Computed values

ThCr2Si2-type BaRu2As2 was studied in SevenNet-l3i5 (machine-learned potential), where its cell volume per atom equals 21.9 Å3/atom.

BN (F-43m) (-1% uniaxial strain along [110]) was studied in PBE+D3(BJ), where its cell volume per atom equals 5.8 Å3/atom. Measurements on unstrained BN (F-43m) find a volume of 5.91 Å³/atom (diffraction).

Within PBE, Cs2AgBiBr6 (Fm-3m, No. 225) is found to have a cell volume per atom of 38.1 Å3/atom.

Within PET-MAD-S 1.6 (machine-learned potential), full-Heusler LiPd2Ge (-2% axial strain in the [001] direction) is found to have a cell volume per atom of 13.7 Å3/atom.

PbHCl (P4/nmm, No. 129) was studied in PBEsol, where its cell volume per atom equals 18.5 Å3/atom.

TiMoC (I4_1md, No. 109) was studied in PET-OMat-S (machine-learned potential), where its cell volume per atom equals 12.9 Å3/atom.

Within MEAM (force field), wurtzite SiC (at p = 5 GPa) is found to have a cell volume per atom of 10.1 Å3/atom. Experimentally, SiC (P63mc) at ambient pressure has a volume of 10.34 Å³/atom (diffraction).

ScYAl2N4 (R3m) was studied in PBEsol, where its cell volume per atom equals 10.5 Å3/atom.